Simulation summary

Crystal & Space group & System & Theory & Remark & Result & experimental value \\
\hline
Ca2Ni2Ga & C2/m & - & DFT (r2SCAN) & - & density of states within about 0.4 eV of the Fermi level 0.533 states/eV per atom & - \\
CoC2N2S2 & C2/m & at 2 GPa & rev-vdW-DF2 & - & largest spin moment on one atom 0.852 μB & CoC2N2S2 (C2/m): ordered moment 3.02 μB (for Co, at 1.5 K, by neutron diffraction, on a powder) \\
Mg2YAg & F-43m & - & DFT (LDA) & without LO-TO splitting & highest zone-center phonon 255 cm⁻¹ & - \\
NbCo5 & F-43m & P = 6 GPa & DFT (r2SCAN) & - & volume 11.7 Å³ per atom & - \\
LiZnAsO4 & I-4 & - & DFT (r2SCAN) & - & hole mass (harmonic mean over directions) 3.109 m_e & - \\
monoclinic InNbO4 & - & sheared by +3% between the [100] and [010] axes & PET-MAD-S 1.6 (machine-learned potential) & without LO-TO splitting & highest zone-center phonon 782 cm⁻¹ & unstrained InNbO4 (P2/c): highest zone-centre phonon 817 cm⁻¹ (powder, Raman spectroscopy) \\
GaAl3BAs5 & R3m & under biaxial strain of -1.5% in the (0001) plane & hybrid DFT (HSE06) & - & lattice constant a 3.839 Å; lattice constant c 48.50 Å; density 4.314 g/cm³; mean distance to the nearest neighbour 2.323 Å; shortest distance from As to its first shell of neighbours 2.075 Å; longest distance from As to its first shell of neighbours 2.470 Å & - \\
WC & Cmcm & - & hybrid DFT (HSE06) & - & lowest optical phonon at the zone centre (negative if imaginary) 104.0 cm⁻¹ & - \\
Al5P2As3 & I-4m2 & at 1.5 GPa & WC & - & volume 21.5 Å³ per atom & - \\
HfNbBN & R3m & lattice parameters set to HfNbCN values & DFT (r2SCAN) & - & resistivity from phonons at 300 K (in the basal plane) 23.14 μΩ cm; resistivity from phonons at 300 K (along c) 24.52 μΩ cm; electron-phonon coupling constant λ 0.688; electrons' mean free path at 300 K 4.615 nm & - \\
Al3NAs2 & I-4m2 & +1.5% strain along [110], no Poisson relaxation & DFT (r2SCAN) & - & energy relative to the unstrained cell 2.142 meV/atom; uniaxial stress, positive in tension 2.602 GPa & - \\
PbZn3Te4 & P-43m & - & SCAN & - & volume 32.4 Å³ per atom & - \\
SnGeSSe & Cm & - & DFT (r2SCAN) & - & lattice constant a 6.885 Å; lattice constant b 3.976 Å; lattice constant c 7.602 Å; density 5.062 g/cm³; mean distance to the nearest neighbour 2.671 Å; mean distance from Se to its 3 nearest neighbours 2.650 Å & - \\
Hf2CrN & P63/mmc & - & DFT (r2SCAN) & not the ground state & volume 15.4 Å³ per atom & - \\
CaPbSO6 & P312 & - & PET-MAD-S 1.6 (machine-learned potential) & - & volume 12.4 Å³ per atom & - \\
Al3GaS2Te4 & P1 & - & DFT (r2SCAN) & - & mean electronic relative permittivity 6.339; long-wavelength refractive index (mean over directions) 2.518 & - \\